First-principles data

Crystal & Space group & System & Theory & Remark & Formation energy [eV per atom] & lab value \\
\hline
KLaSn2S6 & P4/mmm & - & PBEsol & - & -0.9 & - \\
WZr3SeTe7 & Pm & - & LDA & doubtful: it includes the strain energy of another functional's geometry & -0.6 & - \\
MnFePtNi & Pmm2 & - & PBEsol & doubtful: it includes the strain energy of another functional's geometry & -0.1 & - \\
BaCaAl8 & Cmmm & - & PBE+D3(BJ) & doubtful: it includes the strain energy of another functional's geometry & -0.2 & - \\
Re3C & Cmcm & - & r2SCAN & - & 0.1 & - \\
Zr2Cu & I4/mcm & - & LAK & doubtful: it includes the strain energy of another functional's geometry & 0.0 & Zr2Cu (I4/mmm): formation enthalpy = -33 kJ/mol (by calorimetry) \\
ZrHf3O8 & P2/m & - & PBE & - & -3.4 & - \\
CuGaZn & Pmmm & - & LDA & - & 0.0 & - \\
ZnTiAg2 & Fm-3m & - & PET-OMAD-S (machine-learned potential) & - & 0.0 & - \\
Li2Pb & Fd-3m & - & r2SCAN & doubtful: it includes the strain energy of another functional's geometry & -0.2 & - \\
GeSi3O8 & P3 & - & LDA & doubtful: it includes the strain energy of another functional's geometry & -2.7 & - \\
Zn3Hg3S3TeSe2 & P31m & - & PET-OMAD-S (machine-learned potential) & - & -0.4 & - \\
WIr & P4/mmm & - & RPBE & - & -0.3 & - \\
SnGe4Te5 & I4/mmm & - & r2SCAN & doubtful: it includes the strain energy of another functional's geometry & 0.0 & - \\
AlB4N3Sb2 & Cm & - & rev-vdW-DF2 & - & 0.0 & - \\
GeC & P3m1 & - & WC & doubtful: it includes the strain energy of another functional's geometry & 0.4 & - \\
W2Mo2Se7Te & Pm & - & PBE+D3(BJ) & - & -0.5 & - \\
MgGeN2 & R3m & - & r2SCAN & - & -0.5 & - \\
WGe & P213 & - & PBEsol & - & 0.0 & - \\
MgCdZn3S5 & R3m & - & MACE-MPA-0+D3(BJ) (machine-learned potential) & - & -0.9 & - \\
TiBrCl & P4/nmm & - & TPSS & doubtful: it includes the strain energy of another functional's geometry & -1.1 & - \\
TiMo3N4 & P2/m & - & BLYP & - & -0.9 & - \\
Cs2MnSn3O9 & P6_3/mmc & - & PBE+U & - & -1.9 & - \\
TiTa8AlC6 & P-6m2 & - & PBE & - & -0.6 & - \\
BaAl2SnO6 & P4/mmm & - & PBE & - & -2.2 & - \\
Ga3P2As & P3m1 & - & PBE+D3 & - & -0.4 & - \\
Zn8S3Se3Te2 & P3m1 & - & r2SCAN+D3(BJ)-ATM & - & -0.8 & - \\
CoPt & P6_3/mmc & spins ferromagnetic & TPSS & doubtful: it includes the strain energy of another functional's geometry & 0.0 & CoPt (P4/mmm): formation enthalpy = -25 kJ/mol (thermochemical compilation) \\
Mg2Cu3Au & R-3m & - & PBEsol & doubtful: it includes the strain energy of another functional's geometry & -0.2 & - \\
K3Cl2Br & P-6m2 & - & MACE-MPA-0 (machine-learned potential) & - & -2.0 & - \\
Fe3Co2Pt & Cmmm & - & r2SCAN & doubtful: it includes the strain energy of another functional's geometry & -0.2 & - \\
PtSb & F-43m & - & PET-MAD-S 1.6 (machine-learned potential) & - & -0.2 & PtSb (P63/mmc): formation enthalpy = -105 kJ/mol (298.15 K, direct synthesis calorimetry) \\